DFT results

DFT (PBE) predicts that Hf3V2N5 (R-3m, No. 166) has a lattice constant a of 3.145 Å, a lattice constant c of 37.10 Å, a density of 11.09 g/cm³, a mean distance to the nearest neighbour of 2.180 Å, a shortest distance from V to its first shell of neighbours of 2.072 Å and a longest distance from V to its first shell of neighbours of 2.208 Å.

PBE+U gives EuGa2Se4 (Cccm, No. 66) a lattice constant a of 6.351 Å, a lattice constant b of 11.01 Å and a lattice constant c of 11.07 Å.

DFT (PBE) gives NaCl-type thulium antimonide a lattice constant a of 6.241 Å, a density of 7.945 g/cm³, a mean distance to the nearest neighbour of 3.120 Å and a shortest distance from Tm to another atom of 3.120 Å. In experiments on it, a = 6.087 Å (NaCl type).

rev-vdW-DF2 gives orthorhombic germanium monosulfide (Pnma, No. 62) (+1% uniaxial deformation along [010]) a lattice constant a of 10.56 Å, a lattice constant b of 3.724 Å, a lattice constant c of 4.226 Å, a density of 4.184 g/cm³, a mean distance to the nearest neighbour of 2.455 Å and a shortest distance from Ge to its first shell of neighbours of 2.455 Å. In the lab, GeS (orthorhombic layered, Pnma) shows a = 10.494, b = 3.642, c = 4.305 Å (single crystal, 300 K, single-crystal XRD, on the paper's own axes). In the lab, unstrained GeS (orthorhombic, Pnma) shows a density of 4.24 g/cm³.

DFT (PBEsol) predicts that TiIrO3 (R3c, No. 161) (external pressure of 5 GPa) has a lattice constant a of 4.835 Å, a lattice constant c of 15.27 Å, a density of 9.287 g/cm³, a mean distance to the nearest neighbour of 1.970 Å and a mean distance from the Ir site to its 6 nearest neighbours of 2.072 Å.

DFT (PBEsol) gives TaNbW2 (P2/m, No. 10) a lattice constant a of 2.786 Å, a lattice constant b of 4.522 Å, a lattice constant c of 5.307 Å, a density of 16.17 g/cm³, a mean distance to the nearest neighbour of 2.770 Å and a β of the conventional cell of 99.98 °.

DFT (r2SCAN) predicts that Pb2CdSeTe2 (I4mm, No. 107) (+3% equibiaxial strain in (001)) has a lattice constant a of 4.589 Å, a lattice constant c of 18.49 Å, a density of 7.343 g/cm³, a mean distance to the nearest neighbour of 2.962 Å, a shortest distance from Cd to its first shell of neighbours of 2.774 Å and a longest distance from Cd to its first shell of neighbours of 3.248 Å.

PBE+D3(BJ) predicts that tetradymite-type Sb2SeTe2 (R-3m, No. 166) (+1.5% equibiaxial strain in (0001)) has a lattice constant a of 4.251 Å, a lattice constant c of 28.83 Å, a density of 6.380 g/cm³, a mean distance to the nearest neighbour of 3.001 Å, a shortest distance from Sb to its first shell of neighbours of 2.999 Å and a longest distance from Sb to its first shell of neighbours of 3.007 Å. As measured, unstrained Sb2SeTe2 (tetradymite type, R-3m) has a = 4.188, c = 29.937 Å.

PBE+D3(BJ) predicts that Ta4S3Se5 (Pm, No. 6) (+0.5% equibiaxial strain in (001)) has a lattice constant a of 5.881 Å, a lattice constant b of 3.393 Å, a lattice constant c of 12.50 Å, a density of 8.092 g/cm³, a mean distance to the nearest neighbour of 2.519 Å and a shortest distance from S to its first shell of neighbours of 2.455 Å.

DFT (PBEsol) gives CaY2CrO6 (R-3, No. 148) (-2% equibiaxial strain in (0001)) a lattice constant a of 5.569 Å, a lattice constant c of 13.51 Å, a density of 5.023 g/cm³, a mean distance to the nearest neighbour of 1.994 Å, a shortest distance from Cr to its first shell of neighbours of 1.904 Å and a longest distance from Cr to its first shell of neighbours of 1.904 Å.

DFT (PBEsol) gives AuInO2 (P6_3/mmc, No. 194) a lattice constant a of 3.313 Å, a lattice constant c of 12.34 Å, a density of 9.732 g/cm³, a mean distance to the nearest neighbour of 2.072 Å, a shortest distance from O to its first shell of neighbours of 2.035 Å and a longest distance from O to its first shell of neighbours of 2.182 Å.

DFT (LDA) predicts that Ti2PtNiSi4 (Pm, No. 6) has a lattice constant a of 5.302 Å, a lattice constant b of 3.620 Å, a lattice constant c of 5.903 Å, a density of 6.769 g/cm³, a mean distance to the nearest neighbour of 2.375 Å and a β of the conventional cell of 90.64 °.